Calculated properties

We ran DD-RSH-CAM on C2H14F4O5TeZr in P-1 and found that its calculated band-gap energy is 7.79 eV.

We ran r2SCAN+D3(BJ) on C7H5Br2NO2 in P-1 and found that its lattice constant a is 4.286 Å, its cell length b is 8.678 Å, its unit-cell edge length c is 11.72 Å, its mass density is 2.392 g/cm³, its average nearest-neighbour interatomic distance is 1.238 Å and its shortest Br–neighbor distance in the first coordination shell is 1.892 Å. Experimentally, it has a = 4.259, b = 8.674, c = 12.083 Å (single crystal, 293 K, single-crystal X-ray diffraction, on the paper's own axes).

When AlPt5 in P4/mmm is calculated with r2SCAN, the average volume per atom is 14.9 Å³ per atom.

We ran HSE06+D3(BJ) on PtHf2S2Se4 in Cm (uniaxial ε_[001] = +2%, ε⊥ = 0) and found that its calculated band-gap energy is 1.56 eV.